| Compound | Space group | Case | Method | Remark | Result | observed |
|---|---|---|---|---|---|---|
| Ba2SiO2S2 | P21/m | 300 K | r²SCAN | - | lattice thermal conductivity (a) 1.8 W/(m K); lattice thermal conductivity (b) 3.2 W/(m K); lattice thermal conductivity (c) 1.7 W/(m K) | - |
| BiBO3 | P21/c | 600 K | r²SCAN | - | lattice thermal conductivity 1.3 W/(m K); isotopically pure lattice thermal conductivity 1.3 W/(m K); lattice thermal conductivity in 100 nm grains 1.2 W/(m K); lattice thermal diffusivity 0.48 mm²/s; isochoric heat capacity 2.72 MJ/(m³ K); heat capacity weighted anharmonic linewidth percent of frequency 7.5 | - |
| MnTi2O5 | C2/c | 600 K | r2SCAN+U | - | lattice thermal conductivity 3.3 W/(m K); isotopically pure lattice thermal conductivity 3.3 W/(m K); lattice thermal conductivity in 100 nm grains 2.9 W/(m K); lattice thermal diffusivity 0.94 mm²/s; isochoric heat capacity 3.48 MJ/(m³ K); heat capacity weighted anharmonic linewidth percent of frequency 7.0 | - |
| BaSm2S4 | Pnma | at 600 K | r2SCAN+rVV10 | - | lattice thermal conductivity 1.5 W/(m K); isotopically pure lattice thermal conductivity 1.5 W/(m K); lattice thermal conductivity in 100 nm grains 1.2 W/(m K); lattice thermal diffusivity 0.94 mm²/s; isochoric heat capacity 1.54 MJ/(m³ K); heat capacity weighted anharmonic linewidth percent of frequency 4.2 | - |
| CaZn2N2 | P-3m1 | 600 K | r²SCAN | - | lattice thermal conductivity (a) 4.9 W/(m K); lattice thermal conductivity (b) 4.9 W/(m K); lattice thermal conductivity (c) 3.9 W/(m K) | - |
| AgCrTe2 | R3m | at 300 K | r2SCAN+rVV10 | - | lattice thermal conductivity 1.3 W/(m K); isotopically pure lattice thermal conductivity 1.3 W/(m K); lattice thermal conductivity in 100 nm grains 0.74 W/(m K); lattice thermal diffusivity 0.86 mm²/s; isochoric heat capacity 1.54 MJ/(m³ K); heat capacity weighted anharmonic linewidth percent of frequency 6.3 | - |
| Ba4Ga4SnSe12 | P-421c | 300 K | r2SCAN+rVV10 | - | lattice thermal conductivity (a) 0.73 W/(m K); lattice thermal conductivity (b) 0.73 W/(m K); lattice thermal conductivity (c) 1.3 W/(m K) | - |
| Al6C3N2 | R-3m | 600 K | r²SCAN | - | lattice thermal conductivity 17 W/(m K); isotopically pure lattice thermal conductivity 17 W/(m K); lattice thermal conductivity in 100 nm grains 12 W/(m K); lattice thermal diffusivity 5.1 mm²/s; isochoric heat capacity 3.26 MJ/(m³ K); heat capacity weighted anharmonic linewidth percent of frequency 1.8 | - |
| KNaNdNbO5 | P4/nmm | 300 K | r²SCAN | - | lattice thermal conductivity (a) 3.2 W/(m K); lattice thermal conductivity (b) 3.2 W/(m K); lattice thermal conductivity (c) 2.1 W/(m K) | - |
| FeNbO3F | P21/m | at 300 K | r2SCAN+U | - | lattice thermal conductivity 2.9 W/(m K); isotopically pure lattice thermal conductivity 2.9 W/(m K); lattice thermal conductivity in 100 nm grains 2.4 W/(m K); lattice thermal diffusivity 1.1 mm²/s; isochoric heat capacity 2.61 MJ/(m³ K); heat capacity weighted anharmonic linewidth percent of frequency 5.8 | - |
| Ca2PtO4 | Cmmm | 300 K | r²SCAN | - | lattice thermal conductivity (a) 14 W/(m K); lattice thermal conductivity (b) 13 W/(m K); lattice thermal conductivity (c) 43 W/(m K) | - |
| Ga2Se2S | Cc | 600 K | r²SCAN | - | lattice thermal conductivity (a) 1.7 W/(m K); lattice thermal conductivity (b) 1.5 W/(m K); lattice thermal conductivity (c) 2.4 W/(m K) | - |
| CuZn2InSe4 | I-42m | 300 K | r²SCAN | - | lattice thermal conductivity 8.2 W/(m K); isotopically pure lattice thermal conductivity 8.3 W/(m K); lattice thermal conductivity in 100 nm grains 3.8 W/(m K); lattice thermal diffusivity 4.9 mm²/s; isochoric heat capacity 1.67 MJ/(m³ K); heat capacity weighted anharmonic linewidth percent of frequency 1.8 | - |
| Ba2YFe3O8 | P4/mmm | 600 K | r2SCAN+U | - | lattice thermal conductivity (a) 3.0 W/(m K); lattice thermal conductivity (b) 3.0 W/(m K); lattice thermal conductivity (c) 1.6 W/(m K) | - |
| MgV5O12 | P1 | 300 K | r2SCAN+U | - | lattice thermal conductivity (a) 2.8 W/(m K); lattice thermal conductivity (b) 1.9 W/(m K); lattice thermal conductivity (c) 2.0 W/(m K) | - |
| gamma2-Mn5Al8 | R3m | at 300 K | r²SCAN | metallic, and in good metals electrons carry most of the heat; the lattice part leaves out scattering by electrons, so may be too high | lattice thermal conductivity (a) 2.6 W/(m K); lattice thermal conductivity (b) 2.6 W/(m K); lattice thermal conductivity (c) 2.6 W/(m K) | - |
| CsIn7S9 | Pmmn | at 300 K | r2SCAN+rVV10 | - | lattice thermal conductivity (a) 2.1 W/(m K); lattice thermal conductivity (b) 0.57 W/(m K); lattice thermal conductivity (c) 0.92 W/(m K) | - |
| orthorhombic CaMnO3 | - | 300 K | r2SCAN+U | - | lattice thermal conductivity (a) 9.0 W/(m K); lattice thermal conductivity (b) 8.9 W/(m K); lattice thermal conductivity (c) 8.5 W/(m K) | thermal conductivity = 3.5 W/(m K) (orthorhombic perovskite, undoped, approximate), thermal conductivity = 4.15 W/(m K) (295 K) |
| Ba2ZnTeO6 | Fm-3m | 600 K | r²SCAN | - | lattice thermal conductivity 2.3 W/(m K); isotopically pure lattice thermal conductivity 2.3 W/(m K); lattice thermal conductivity in 100 nm grains 2.0 W/(m K); lattice thermal diffusivity 0.79 mm²/s; isochoric heat capacity 2.90 MJ/(m³ K); heat capacity weighted anharmonic linewidth percent of frequency 5.3 | - |
| γ-FeO(OH) | Cmc21 | 600 K | r2SCAN+U+rVV10 | - | lattice thermal conductivity 8.3 W/(m K); isotopically pure lattice thermal conductivity 8.3 W/(m K); lattice thermal conductivity in 100 nm grains 6.0 W/(m K); lattice thermal diffusivity 2.3 mm²/s; isochoric heat capacity 3.63 MJ/(m³ K); heat capacity weighted anharmonic linewidth percent of frequency 5.6 | - |
| HoNbO4 | C2/c | at 300 K | r²SCAN | - | lattice thermal conductivity 5.0 W/(m K); isotopically pure lattice thermal conductivity 5.0 W/(m K); lattice thermal conductivity in 100 nm grains 3.8 W/(m K); lattice thermal diffusivity 1.9 mm²/s; isochoric heat capacity 2.60 MJ/(m³ K); heat capacity weighted anharmonic linewidth percent of frequency 2.4 | - |
| CeMn(AsO4)2 | I-4m2 | 300 K | r2SCAN+U | - | lattice thermal conductivity (a) 2.5 W/(m K); lattice thermal conductivity (b) 2.5 W/(m K); lattice thermal conductivity (c) 2.6 W/(m K) | - |
| TlTmS2 | R-3m | at 300 K | r2SCAN+rVV10 | - | lattice thermal conductivity (a) 2.3 W/(m K); lattice thermal conductivity (b) 2.3 W/(m K); lattice thermal conductivity (c) 1.3 W/(m K) | - |
| AgF3 | Pnma | 300 K | r²SCAN | - | lattice thermal conductivity (a) 4.6 W/(m K); lattice thermal conductivity (b) 4.0 W/(m K); lattice thermal conductivity (c) 3.9 W/(m K) | - |